First-principles data

Lu3ZrRu4 (C2/m) by MACE-MPA-0 (machine-learned potential) → lowest Γ-point phonon frequency excluding acoustic modes (imaginary reported as negative) 53.64 1/cm
Al4InP2Sb3 (Imm2, #44), +0.75% [001] uniaxial strain by HSE06 → calculated lowest direct band-gap energy E_dir 1.396 eV, strain energy 0.312 meV atom⁻¹, uniaxial stress (tension positive) 0.500 GPa
tetrabromosilane (I-43m, #217), at 1 GPa by r2SCAN+D3(BJ) (remark: doubtful: two programs disagree under rev-vdW-DF2) → CBM effective mass 1.08 m0
GeSc4STe6 (P-3m1, #164) by rev-vdW-DF2 → enthalpy of formation -1.12 eV/atom
Mo4Ru3Ni3 (P3m1, #156) by r2SCAN → enthalpy of formation 0.24 eV/atom
Rb2LiI3Br6 (C2/m) by PBEsol (remark: doubtful) → hole effective mass mh* harmonically averaged over directions 1.565 m0
Ge7Si6C (R3m, #160) by MS1 (remark: doubtful: it includes the strain energy of another functional's geometry) → enthalpy of formation 0.20 eV/atom
lime (calcia) by r2SCAN → mean atomic volume 13.8 Å³ per atom [observed: volume 13.95 Å³/atom (298 K, diffraction)]
InB7P6As2 (P3m1, #156) by MACE-MPA-0 (machine-learned potential) (remark: without LO-TO splitting) → top zone-centre optical mode 543 1/cm
Cu5AuAg2In6Sn2 (Fmm2, #42) by r2SCAN (remark: doubtful) → electronic density of states near the Fermi level (within about 0.4 eV) 0.291 states/eV per atom
InYSe2 (Cccm, #66) by PBEsol → electronic density of states near the Fermi level (within about 0.2 eV) 0.366 states/eV per atom
MnZnF4 (Pnc2, #30) by PET-OMat-S (machine-learned potential) (remark: not the ground state) → θD from the mean sound velocity 358.2 K
lead tetroxide (Pbam, #55), -0.5% [100] uniaxial strain by HSE06 → calculated band-gap energy 2.02 eV [observed: unstrained Pb3O4 (P42/mbc): band gap 2.1 eV (powder, optical)]
NiRuF6 (P312, #149) by PBEsol → magnetic moment per atom 0.50 μB per atom
Y2PtPd3 (R-3m, #166) by r2SCAN → mass per unit volume 10.28 g/cm^3, average nearest-neighbour interatomic distance 2.848 angstrom, unit-cell parameter a 5.376 angstrom, cell parameter along the c axis 13.39 angstrom, mean distance d_avg of the 6 nearest atoms from the Pt site 2.719 angstrom
BaNb6O16 (Amm2, #38) by PBEsol → lowest Γ-point phonon frequency excluding acoustic modes (imaginary reported as negative) -204.7 1/cm, relative permittivity εr (electronic contribution, averaged over directions) 6.534, mean long-wavelength refractive index 2.556
4H-germanium, uniaxial strain ∥ [0001]: +3%, transverse dimensions constant by HSE06 → calculated lowest direct band-gap energy E_dir 0.177 eV
Ni3Cu2Al (C2/m, #12) by EAM (force field) (remark: doubtful: the cell is unstable against strain in DFT) → bulk modulus 102 GPa
CdZn4Se4Te (R3m, #160), biaxially strained by -1% in the (0001) plane by r2SCAN → mean atomic volume 24.6 Å³ per atom
Hf3TaCu4 (P4/mmm, #123) by MACE-MPA-0 (machine-learned potential) → Voigt–Reuss–Hill shear modulus 32.94 GPa, polycrystalline Young's modulus (Hill) 91.03 GPa, single-crystal elastic constant C11 138.3 GPa, single-crystal elastic constant C12 125.5 GPa, single-crystal elastic constant C13 119.0 GPa, single-crystal elastic constant C33 153.0 GPa
BaRh3Sn2 (P6/mmm, #191), biaxially strained by -2% in the (11-20) plane by HSE06 → mean atomic volume 20.4 Å³ per atom
C12H8AuN5O3 (C2) by CAM-B3LYP → calculated band-gap energy 6.02 eV
silicon dioxide (P6222, #180) by PBEsol → mean atomic volume 13.8 Å³ per atom [observed: volume 13.23 Å³/atom (diffraction)]
TiCoNiAl (F-43m, #216) by PBEsol → mean atomic volume 12.2 Å³ per atom
Zr4SnS10 (C2/m, #12) by PET-OMAD-S+D3(BJ) (machine-learned potential) → mean atomic volume 20.6 Å³ per atom
LaYZn2Ga2 (P-3m1) by MS1 → electronic density of states near the Fermi level (within about 0.2 eV) 0.472 states/eV per atom
Mo3Sb (Pm-3n, #223), biaxially strained by +3% in the (001) plane by r2SCAN → mass per unit volume 9.892 g/cm^3, average nearest-neighbour interatomic distance 2.630 angstrom, minimum first-shell distance around Sb 2.827 angstrom, first-shell Sb bond distance (max.) 2.928 angstrom, out-of-plane strain ε⊥ for the (001) orientation -1.972 %
Sc6WO12 (R-3, #148), biaxially strained by +1.2% in the (0001) plane by PET-OMAD-S+D3(BJ) (machine-learned potential) → strain energy 3.214 meV atom⁻¹, average in-plane stress (tensile positive) 3.789 GPa
Li7TaO6 (R3) by vdW-DF-C09 → mean atomic volume 9.4 Å³ per atom
Ta4Nb7 (P-1, #2), at 9 GPa by PET-OMat-S (machine-learned potential) → mean atomic volume 17.5 Å³ per atom
Ga4TeSeS2, 2D sheet, uniaxial strain εxx = +0.75%, x ∥ shortest lattice vector by HSE06+D3(BJ) → calculated lowest direct band-gap energy E_dir 2.435 eV
TaMoNiAl (F-43m) by r2SCAN → unit-cell parameter a 6.171 angstrom, mass per unit volume 10.25 g/cm^3, average nearest-neighbour interatomic distance 2.672 angstrom